Calculations on orthorhombic CaIr$_2$B$_2$ in #70 with r²SCAN+rVV10 yield a ρ$_{calc}$ of 10.19 g/cm³, an energy above the convex hull of competing phases of -90 meV/atom, a cohesive energy of 6.75 eV per atom and a total DOS at the Fermi energy of 0.14 per eV per atom. Calculations on monoclinic CuMg$_2$I$_2$Br$_3$ in #11 with r²SCAN+rVV10 yield a m*$_{DOS}$,e of 0.32 m_0, an effective electron mass m$_n$* in the direction of lowest mass of 0.30 m_0, an effective electron mass m$_n$* in the direction of largest mass of 0.39 m_0, an energy separation to the next conduction band at the CBM of 0.90 eV, a hole density-of-states effective mass of 2.27 m_0 and a m$_h$* along the lightest direction of 0.40 m_0. Calculations on rhombohedral SnP$_2$S$_6$ in #146 with HSE06+D3 yield an E$_f$ of -0.36 eV per atom. With r²SCAN+rVV10, for the best-conducting or the mean polarisation, we obtain for Zr2Pb2C in P-3m1 a lowest plasmon energy (best-conducting or mean polarization) of 15.16 eV. Calculations on rhombohedral RaRuCl$_6$ in #166 with time-dependent LDA yield a main EELS peak energy (TDDFT) of 23.1 eV. Calculations on alpha-zinc thioaluminate with r²SCAN+rVV10 yield a CBM effective mass of 0.43 m_0. With r2SCAN, we obtain for orthorhombic ScSn$_3$ in #63 a total magnetic moment per atom of 0.00 μB/atom. With r2SCAN, we obtain for Mg6SbAsN2 in Fm-3m a ρ$_{calc}$ of 3.93 g/cm³, an energy above the convex hull of competing phases of 10 meV/atom and a cohesive energy of 3.34 eV per atom. With PBEsol, we obtain for cubic Nb$_{12}$AlGe$_2$Te in #202 a cell volume per atom of 17.0 Å3/atom. With r2SCAN, we obtain for monoclinic sulfuric anhydride in #14 an ε$_∞$ of 2.43. Calculations on hexagonal BaCuSi in #194 with r2SCAN yield a total magnetic moment per atom of 0.00 μB/atom. With r2SCAN, we obtain for orthorhombic YPdH$_3$ in #63 a total magnetic moment per atom of 0.00 μB/atom. With r2SCAN, we obtain for rhombohedral Rb$_2$CaHf$_3$O$_8$ in #166 a ρ$_{calc}$ of 5.92 g/cm³, an energy above the convex hull of competing phases of 61 meV/atom and a cohesive energy of 6.47 eV per atom. With r²SCAN+rVV10 with independent particles and HSE06's gap, at long wavelengths, we obtain for HgCd2Br6 in C222 a long-wavelength birefringence in the independent-particle approximation of 0.041 and a static refractive index in the independent-particle approximation of 1.96. Calculations on hexagonal HoInO$_3$ in #185 with r2SCAN (remark: 4f levels left out) yield a calculated VBM–CBM gap of 2.56 eV. Calculations on Li2FeO3 in C2/m with r²SCAN+U yield a max. atomic moment of 3.35 Bohr magnetons, a J$_s$ of 0.00 T, an abs((N_↑ − N_↓)/(N_↑ + N_↓)) at E$_F$ of 0.0 % and a ferromagnetic stabilization energy relative to the lowest competing magnetic order of -14 meV per magnetic atom. Calculations on cubic V$_3$P in #223 with r2SCAN yield a calculated VBM–CBM gap of 0.00 eV. Calculations on monoclinic KBS$_3$ in #9 with r2SCAN yield an E$_f$ of -0.82 eV per atom. Calculations on Heusler Co$_2$TiAl with r2SCAN yield an E$_f$ of -0.60 eV per atom. In the lab, it shows a formation enthalpy of -220 kJ/mol (powder, 298 K, high-temperature direct synthesis calorimetry). Calculations on monoclinic Na$_2$Dy$_3$O(BO$_3$)$_3$ in #8 with HSE06 (remark: 4f levels left out) yield a calculated min. direct gap of 5.21 eV. With r²SCAN+rVV10, we obtain for Y2SnC in P63/mmc a ρ$_{calc}$ of 5.75 g/cm³, an energy above the convex hull of competing phases of 62 meV/atom, a cohesive energy of 5.66 eV per atom and a total DOS at the Fermi energy of 0.27 per eV per atom. Calculations on orthorhombic rubidium selenide in #62 with r2SCAN yield a cell volume per atom of 39.0 Å3/atom. In the lab, Rb2Se (Fm-3m) shows a volume of 42.97 Å³/atom (diffraction). Calculations on rhombohedral Rb$_3$(PF$_6$)$_2$I in #167 with r²SCAN+rVV10 yield a cell volume per atom of 18.1 Å3/atom. With r²SCAN+rVV10, we obtain for hexagonal YAl$_3$C$_3$ in #194 a ρ$_{calc}$ of 3.92 g/cm³, an energy above the convex hull of competing phases of -82 meV/atom and a cohesive energy of 5.98 eV per atom. Calculations on orthorhombic Cs$_2$BrClF$_2$ in #63 with r2SCAN yield a cell volume per atom of 29.9 Å3/atom. With a calculation of effective masses (r²SCAN on HSE06+D3's structure, without spin-orbit coupling), we obtain for MoTeBr in P-1 a ⟨m$_h$*⟩ of 1.61 m_0, a m*$_{DOS}$,e of 1.66 m_0, an effective electron mass m$_n$* in the direction of lowest mass of 0.61 m_0, an effective electron mass m$_n$* in the direction of largest mass of 3.01 m_0, an energy separation to the next conduction band at the CBM of 0.45 eV and a hole density-of-states effective mass of 2.35 m_0. Calculations on trigonal V$_2$WRu$_2$Si in #164 with r2SCAN yield a total magnetic moment per atom of 0.00 μB/atom. With r2SCAN, we obtain for rhombohedral PZT 50/50 in #160 a CBM effective mass of 1.68 m_0. Calculations on tetragonal CsZnAs in #129 (temperature: 300) with Boltzmann equation in PET-MAD, on a structure that the potential relaxed and DFT didn't yield a coherence (tunnelling) conductivity normalised to total κ$_L$ at 300 K (BTE, MLIP force constants) of 6 %, a relative weight of the four-phonon channel in the scattering of phonons that carry heat, from MLIP-based Boltzmann transport at 300 K of 17 % and a phonon MFP at 50% of cumulative κ$_L$ at 300 K from the Boltzmann transport equation with an MLIP of 13.9 nm. With r²SCAN+rVV10, we obtain for tetragonal TlAg$_2$AlSe$_4$ in #82 a total magnetic moment per atom of 0.00 μB/atom. Calculations on monoclinic LuZr$_3$S$_6$ in #12 with r2SCAN yield a cell volume per atom of 21.1 Å3/atom. With r2SCAN, we obtain for rhombohedral Zn$_2$In(BO$_3$)Br$_2$ in #155 a ρ$_{calc}$ of 3.76 g/cm³ and a cohesive energy of 4.15 eV per atom.